Computed values

| Compound | Space group | Theory | Bulk elastic modulus [GPa] | measured |
|---|---|---|---|---|
| Ga2Hf5N3 | R-3m | r2SCAN | 186 | - |
| LiYS2 (lithium yttrium sulfide) | R-3m | r2SCAN | 51 | - |
| BaMn2F6 (barium manganese fluoride) | P-31m | r2SCAN+U | 59 | - |
| Hg2WO4 (mercury tungsten oxide) | C2/c | r2SCAN+U | 65 | - |
| FeSiB | Pnnm | r2SCAN | 152 | - |
| Fe2O3 (iron oxide) | Ia-3 | r2SCAN | 199 | Fe2O3 (corundum type (alpha), R-3c): bulk modulus = 207 GPa (single crystal, single-crystal XRD compression) |
| Ni5Si2 (nickel silicide) | Cccm | r2SCAN | 220 | - |
| D019 Fe3Ge | P6_3/mmc | r2SCAN | 141 | - |
| Ba2V2O7 | P-1 | r2SCAN | 47 | - |
| MgTi4O8 (magnesium titanium oxide) | F-43m | r2SCAN | 143 | - |
| NiTiTeO6 | P42nm | r2SCAN | 199 | - |
| Cs3SbS3 | P2_13 | r2SCAN+rVV10 | 15 | - |
| TiFe14Al intermetallic | Cmmm | r2SCAN | 160 | - |
| Rh3Ge (rhodium germanide) | I4/mcm | r2SCAN | 239 | - |
| YHfF7 | P21 | r2SCAN | 54 | - |
| Cu2SnSeS2 | Cmc2_1 | r2SCAN+rVV10 | 73 | - |
| SrRh4Si3 (strontium rhodium silicide) | P4/mmm | r2SCAN | 103 | - |
| AgGaSeS | Cc | r2SCAN | 61 | - |
| Al2VO5 (aluminum vanadium oxide) | C2/c | r2SCAN+U | 127 | - |
| ternary skutterudite Ge3Ir2S3 | R-3 | r2SCAN+rVV10 | 139 | - |
| Sc4HfN4 (scandium hafnium nitride) | I4/m | r2SCAN | 179 | - |
| AgZn2AlTe4 (silver zinc aluminum telluride) | I-42m | r2SCAN+rVV10 | 51 | - |
| Th2N2Te | I4/mmm | r2SCAN | 84 | - |
| ScTaC | Pmmn | r2SCAN | 135 | - |
| MnRu3Si8 (manganese ruthenium silicide) | C2/m | r2SCAN | 191 | - |
| TlScSe2 (thallium scandium selenide) | R-3m | r2SCAN+rVV10 | 51 | - |
| Sc3AsS2 | Immm | r2SCAN | 100 | - |
| YMoC2 | Pnma | PBEsol | 213 | - |
| Mg4TeSe3 | R-3m | r2SCAN+rVV10 | 63 | - |
| ZnGeAsP | I2_12_12_1 | r2SCAN | 77 | - |
| Th2AlC2 (thorium aluminum carbide) | I4/mmm | r2SCAN | 124 | - |
| LaTi2Rh2 intermetallic | I4/mmm | r2SCAN | 117 | - |